Calculated properties

Ta2O5 (C2/m), neutral oxygen vacancy (V_O) (site 2 of 3), in the oxygen-rich limit, using a cell of 28 atoms / GGA-PBE / energy of formation 6.0 eV
ZnIn2 (I4/mcm) / PET-OMat-S (machine-learned potential) / C11 43.65 GPa / C12 29.57 GPa / C13 35.17 GPa / C33 61.30 GPa / C44 4.63 GPa
CsRbSr2Cl6 (Amm2) / GGA-PBEsol / computed electronic band gap 5.0 eV
MgGeN2 (R3m) / r²SCAN+D3(BJ) / computed largest gap near EF 0.615 eV / computed energy separation between the highest filled and lowest empty states 0.615 eV [experiment: MgGeN2 (Pna21): band gap = 4.28 eV (film, optical transmittance)]
InGaScN3 (P21) / PET-OMat-S+D3(BJ) (machine-learned potential) / mean atomic volume 14 Å^3/atom
(100) monoclinic AlNbO4 surface, 11.6 Å thick film / HSE06@PBE / computed smallest direct gap 5.448 eV
MgCdZn2S4 (P3m1), (11-20) surface, 5.9 Å film / GGA-PBEsol / computed electronic band gap 2.5 eV
Pd4Se (P-421c), (001) surface, 11.3 Å film / DFT-LDA / work function Φ 5.1 eV
(010) ZrTiSi4 surface (Amm2), 7.2 Å thick film / GGA-PBEsol / density of states within about 0.2 eV of the Fermi energy 0.652 states/eV per atom
willemite-II Si3N4 (I-43d), neutral nitrogen vacancy (V_N), periodic cell with 28 atoms / GGA-PBE / cell spin magnetic moment 1 μB / maximum atom-resolved spin moment 0.100 μB
(100) GeSiN2O surface (P21), 19.3 Å thick film / PBE0@PBE / computed smallest direct gap 5.283 eV
Mg4ZnO5 (R-3m) / GGA-PBE / lattice parameter a 3.018 angstrom / c 36.91 angstrom
(100) CoNiGe2 surface (Pmn21), 6.8 Å thick film / BLYP / density of states within about 0.4 eV of the Fermi energy 0.729 states/eV per atom
Ag3CrO4Cl (P4/nmm) / PBEsol+U / mean atomic volume 16 Å^3/atom [experiment: volume = 16.10 Å³/atom (293 K, diffraction)]
Pb4TeS2Se (Pmmm) / GGA-PBEsol / ΘD (elastic) 205.6 K
Si9C (Imm2) / DFT-LDA (remark: doubtful: it includes the strain energy of another functional's geometry) / heat of formation 0.1 eV/atom
Ta3AlC2 MAX phase, iron incorporated on the aluminum sublattice (Fe_Al), 25% Fe doping / optB86b-vdW / density of states within about 0.4 eV of the Fermi energy 0.321 states/eV per atom / near-EF spin polarization 1.09 % / cell spin magnetic moment 1.615 μB / maximum atom-resolved spin moment 1.631 μB
(110) AuIn surface (P4/mmm), 13.4 Å thick film / PBE+rVV10L / work function Φ 4.4 eV
CuInO2 (P3m1) / GGA-PBEsol / lattice parameter a 3.429 angstrom / c 5.350 angstrom / ρ 6.411 g/cm³ / avg. NN distance rNN 2.060 angstrom / min. internuclear distance 2.002 angstrom
(11-20) CdMnS2 surface (R3m), 6.1 Å thick film / GGA-PBEsol (remark: not the ground state) / net spin moment 1.2 Bohr magnetons per atom
HfTi2Fe (P4/mmm) / DFT-LDA / C13 105.3 GPa / C33 207.8 GPa / C44 49.26 GPa / polycrystalline Poisson's ratio ν (Hill average) 0.328 / longitudinal sound speed in the polycrystalline material 5.007 km s⁻¹ / transverse acoustic velocity vT in polycrystalline form 2.533 km s⁻¹
(110) Ti2SiGe surface (P2/m), 9.1 Å thick film / GGA-PBE / density of states within about 0.2 eV of the Fermi energy 0.768 states/eV per atom
rutile (TiO2), (101) surface, 10.0 Å thick film / Buckingham (force field) / γ_surf 1.9 J m⁻² [experiment: TiO2 (rutile, P42/mnm): mean surface energy = 2.2 J/m² (anhydrous surface)]
(11-20) Ni2SeS surface (P-6m2), 3.6 Å thick film / GGA-PBE / avg. NN distance rNN 2.255 angstrom / distance between the top and bottom atomic planes of the slab 2.453 angstrom / min. internuclear distance 2.210 angstrom
HfZrN2I2 (R3m) / optB88-vdW / orientationally averaged effective hole mass (harmonic average) 0.638 m_e
Co3Ag3Sb2 (P4mm), tin incorporated on the antimony sublattice (Sn_Sb) (13-fold site), 25% Sn doping / r²SCAN / density of states within about 0.4 eV of the Fermi energy 0.544 states/eV per atom / near-EF spin polarization -49.14 % / cell spin magnetic moment 9.538 μB / maximum atom-resolved spin moment 2.036 μB
(001) SrSi2 surface (P4332), 9.7 Å thick film / GGA-PBEsol / avg. NN distance rNN 2.628 angstrom / distance between the top and bottom atomic planes of the slab 8.499 angstrom / min. internuclear distance 2.338 angstrom
bcc W, molybdenum on a lattice site (Mo_W), sublattice concentration 1/32 / GGA-PBE / lattice parameter a 3.183 angstrom / ⟨dNN⟩ (dopant site, 8-fold coordination) 2.754 angstrom / per-atom volume change ΔV/V0 -0.061 %
NaIn2 (P6/mmm) / GGA-PBE / lattice parameter a 5.181 angstrom / c 3.513 angstrom
MnAl2O4 spinel (Fd-3m), bismuth incorporated on the manganese sublattice (Bi_Mn), sublattice concentration 1/8 / r²SCAN+rVV10 / computed largest gap near EF 2.903 eV / computed energy separation between the highest filled and lowest empty states 0.000 eV
CaFe2PAs (I4mm), (100) surface, 3.8 Å film / DFT-LDA (remark: doubtful) / computed electronic band gap 0.0 eV
half-Heusler MnCoSb (F-43m), Ni substituting for Co, 1 in 8 / GGA-PBE / lattice parameter a 5.827 angstrom / ⟨dNN⟩ (dopant site, 8-fold coordination) 2.539 angstrom / per-atom volume change ΔV/V0 0.422 %